Calculated properties

Ba6V2O11 (Pm)
functional: hybrid DFT (HSE06)
calculated energy gap: 3.25 eV

MnO2 (P2/m)
functional: r2SCAN+U
calculated energy gap: 1.28 eV
observed: MnO2 (phase not stated): band gap = 0.25 eV

K2P3 (Fmmm)
functional: hybrid DFT (HSE06)
calculated energy gap: 1.28 eV

Ba2PtSn (Cmcm)
functional: hybrid DFT (HSE06)
calculated energy gap: 0.00 eV

Ti3Ni20B6 (Fm-3m)
functional: DFT (r2SCAN)
calculated energy gap: 0.00 eV

BiAl4Se5 (Amm2)
functional: hybrid DFT (HSE06)
calculated energy gap: 1.77 eV

Li3Ca2ZnN3 (P-6m2)
functional: DFT (r2SCAN)
calculated energy gap: 1.92 eV

NaSi2O4(OH) (P1)
functional: hybrid DFT (HSE06)
calculated energy gap: 6.62 eV

Cu5Ti2I13 (P1)
functional: hybrid DFT (HSE06)
calculated energy gap: 0.93 eV

CoCl2 (P42/mnm)
functional: DFT (PBE)
calculated energy gap: 0.19 eV
observed: CoCl2 (R-3m): optical gap = 3.35 eV (single crystal, charge-transfer absorption edge)

NbSeCl (P63mc)
functional: hybrid DFT (HSE06)
calculated energy gap: 1.49 eV

NaCaYF6 (P3)
functional: r2SCAN+rVV10
calculated energy gap: 8.61 eV

WMnSb (F-43m)
functional: hybrid DFT (HSE06)
calculated energy gap: 0.26 eV

Mn2O3 (P21/c)
functional: r2SCAN+U+rVV10
calculated energy gap: 1.59 eV
observed: Mn2O3 (ζ, perovskite, P-1): band gap = 0.45 eV (direct)

MnS2 (Pa-3)
functional: DFT (PBE)
calculated energy gap: 0.00 eV

MoSi2N4 (P63/mmc)
functional: hybrid DFT (HSE06)
calculated energy gap: 2.26 eV
observed: MoSi2N4 (P-6m2): band gap = 1.94 eV (film, 2D layer grown by CVD)